compound; space group; system; functional; remark; result; expt.
InAl2P2As; P3m1; -; GFN1-xTB (tight binding); -; lowest q = 0 optical phonon frequency ν_opt (minus sign if imaginary) 33.00 cm-1; -
trigonal TiMo3S2Se6; P3m1; -; r2SCAN+D3(BJ); -; mean atomic volume 20 Å³ per atom; -
trigonal Lu3YO6; P3m1; -; TASK; -; theoretical minimum direct band gap 6.080 eV; -
hexagonal YAgAl; P-62m; -; r2SCAN meta-GGA; -; near-Fermi-level density of states (DOS, window half-width ≈ 0.2 eV) 0.553 states/eV per atom; -
monoclinic MgZnHfTiN4; P2/m; +2.4% biaxial strain in the (001) plane, other dimensions held; B1WC; -; theoretical bandgap 1.8 eV; -
monoclinic TaNb3; P2/m; -; LDA (VWN); -; "near-Fermi-level density of states (DOS, window half-width ≈ 0.2 eV) 1.519 states/eV per atom; mean Fermi velocity ⟨v_F⟩ 4.025 10⁵ m/s"; -
orthorhombic ZrAuLi2; Pmm2; -; DFT (PBEsol); -; "lowest q = 0 optical phonon frequency ν_opt (minus sign if imaginary) 111.5 cm-1; electron-phonon coupling strength λ 0.555; mean free path of electrons at 300 K 3.287 nm"; -
tetragonal LaCo2Ga2B; P4/mmm; +1.12% shear strain between [100] and [001]; r2SCAN meta-GGA; without LO-TO splitting; top zone-centre optical mode 526 cm-1; -
tetragonal W3Mo5; P-4m2; -; EAM (force field); -; "stiffness matrix element C44 127.8 GPa; Poisson's ratio (Hill) 0.303; isotropic aggregate V_P 5.943 km/s; aggregate shear-wave velocity V_S 3.160 km/s; θ_D^el 418.8 K"; -
orthorhombic InAsO4; Cmcm; -; r2SCAN+rVV10; -; directional harmonic mean hole mass ⟨1/m_h*⟩⁻¹ 1.663 m_e; -
monoclinic Ba2BiTaO6; -; +3% biaxial strain in the (100) plane, other dimensions held; GLLB-SC; -; theoretical minimum direct band gap 4.447 eV; Ba2BiTaO6 (R-3): band gap = 3.2 eV (film, 40 nm, optical absorption)
MgBeZn2Te4; R3m; -1.6% biaxial strain in the (10-10) plane; r2SCAN meta-GGA; without LO-TO splitting; top zone-centre optical mode 478 cm-1; -